Crystal & Space group & Case & Method & Remark & Result & experiment \\
\hline
Cu₄RhCa & No. 216 & on the lattice of CaAgCu4 & vdW-DF2 & - & near-Fermi-level density of states (DOS, window half-width ≈ 0.2 eV) 0.415 states/eV per atom & - \\
Cu₃AgNi & No. 44 & - & AM05 & - & near-Fermi-level density of states (DOS, window half-width ≈ 0.2 eV) 0.444 states/eV per atom & - \\
TiAs & P-6m2 & - & DFT-LDA & - & near-Fermi-level density of states (DOS, window half-width ≈ 0.2 eV) 0.978 states/eV per atom; ⟨vF⟩ 2.331 10⁵ m/s; spin polarisation in the vicinity of the Fermi level -11.35 %; maximum site-projected spin moment 0.650 Bohr magnetons & - \\
ZrVRu2 & Fm-3m & - & HISS & - & near-Fermi-level density of states (DOS, window half-width ≈ 0.2 eV) 0.508 states/eV per atom; ⟨vF⟩ 4.338 10⁵ m/s & - \\
WGeSi & No. 22 & - & LAK & - & near-Fermi-level density of states (DOS, window half-width ≈ 0.2 eV) 0.336 states/eV per atom & - \\
Zn₃Ni₂Zr & No. 191 & - & r²SCAN+rVV10 & - & near-Fermi-level density of states (DOS, window half-width ≈ 0.2 eV) 0.648 states/eV per atom & - \\
Pd₇Ti & No. 225 & -1.5% biaxial strain in the (001) plane & r²SCAN+SOC & - & near-Fermi-level density of states (DOS, window half-width ≈ 0.2 eV) 0.965 states/eV per atom; strain energy per atom 3.447 meV atom⁻¹; average of the two in-plane principal stresses (tension taken as positive) -2.781 GPa & - \\
AlCuIrNb & No. 216 & - & optB88-vdW & - & near-Fermi-level density of states (DOS, window half-width ≈ 0.2 eV) 0.212 states/eV per atom; ⟨vF⟩ 1.658 10⁵ m/s; GH 27.18 GPa; Young's modulus E in the Hill approximation 77.91 GPa; C11 199.4 GPa; C12 192.6 GPa & - \\
ZrTiSSe₃ & No. 156 & on the lattice of TiMoSSe3 & HSE06+D3(BJ) & - & near-Fermi-level density of states (DOS, window half-width ≈ 0.2 eV) 0.125 states/eV per atom & - \\
In & No. 139 & - & r2SCAN meta-GGA & - & near-Fermi-level density of states (DOS, window half-width ≈ 0.2 eV) 0.446 states/eV per atom; ⟨vF⟩ 15.47 10⁵ m/s & - \\
Ni₆VTa & No. 65 & +1% uniaxial strain along [100] & MN15-L & - & near-Fermi-level density of states (DOS, window half-width ≈ 0.2 eV) 0.490 states/eV per atom & - \\
CoPt3 & Pm-3m & +1.5% biaxial strain in the (001) plane & GGA-PBEsol & - & near-Fermi-level density of states (DOS, window half-width ≈ 0.2 eV) 1.397 states/eV per atom; ⟨vF⟩ 3.144 10⁵ m/s; spin polarisation in the vicinity of the Fermi level -40.33 %; maximum site-projected spin moment 1.972 Bohr magnetons; strain energy per atom 6.284 meV atom⁻¹; average of the two in-plane principal stresses (tension taken as positive) 4.598 GPa & unstrained CoPt3 (Cu3Au type, Pm-3m): ordered moment = 1.64 μB (for Co, atomically ordered) \\
WZr₅ & No. 12 & - & r2SCAN meta-GGA & - & near-Fermi-level density of states (DOS, window half-width ≈ 0.2 eV) 1.244 states/eV per atom & - \\
InRh₃CaGe & No. 187 & - & AM05 & doubtful & near-Fermi-level density of states (DOS, window half-width ≈ 0.2 eV) 0.721 states/eV per atom & - \\
GaLuY₂O & No. 123 & at 15 GPa & r2SCAN meta-GGA & - & near-Fermi-level density of states (DOS, window half-width ≈ 0.2 eV) 0.445 states/eV per atom & - \\
TaTi4C5 & I4/m & - & GGA-PBEsol & - & near-Fermi-level density of states (DOS, window half-width ≈ 0.2 eV) 0.225 states/eV per atom; GH 209.9 GPa; Young's modulus E in the Hill approximation 505.3 GPa; C11 582.5 GPa; C12 142.0 GPa; C13 127.0 GPa & - \\
TiW₄N₅ & No. 187 & - & WC & - & near-Fermi-level density of states (DOS, window half-width ≈ 0.2 eV) 0.385 states/eV per atom & - \\
Fe3Ge & Pm-3m & -0.8% biaxial strain in the (001) plane & DFT-LDA & - & near-Fermi-level density of states (DOS, window half-width ≈ 0.2 eV) 0.938 states/eV per atom; ⟨vF⟩ 2.096 10⁵ m/s; spin polarisation in the vicinity of the Fermi level -67.50 %; maximum site-projected spin moment 2.128 Bohr magnetons & unstrained Fe3Ge (Pm-3m): ordered moment = 2.2 μB (for Fe, magnetization and Mossbauer spectroscopy) \\
Pb4GeSn3 & Amm2 & - & HLE17 & - & near-Fermi-level density of states (DOS, window half-width ≈ 0.2 eV) 0.206 states/eV per atom & - \\
MnPt5 & Cmmm & - & DFT-LDA & - & near-Fermi-level density of states (DOS, window half-width ≈ 0.2 eV) 1.149 states/eV per atom; spin polarisation in the vicinity of the Fermi level 24.26 %; maximum site-projected spin moment 3.557 Bohr magnetons & - \\
Sn₂GeC₅ & No. 156 & - & DFT-LDA & - & near-Fermi-level density of states (DOS, window half-width ≈ 0.2 eV) 0.040 states/eV per atom & - \\
BaLa3Pd & I4mm & on the lattice of BaSr3Pd & r2SCAN meta-GGA & - & near-Fermi-level density of states (DOS, window half-width ≈ 0.2 eV) 2.153 states/eV per atom & - \\
SbTe₅ & No. 10 & +1% biaxial strain in the (001) plane & DFT-LDA & - & near-Fermi-level density of states (DOS, window half-width ≈ 0.2 eV) 0.533 states/eV per atom; average of the two in-plane principal stresses (tension taken as positive) 0.396 GPa & - \\
ordered In₀.₅Al₀.₅Ag₃ & No. 187 & - & r²SCAN+D3(BJ) & - & near-Fermi-level density of states (DOS, window half-width ≈ 0.2 eV) 0.291 states/eV per atom & - \\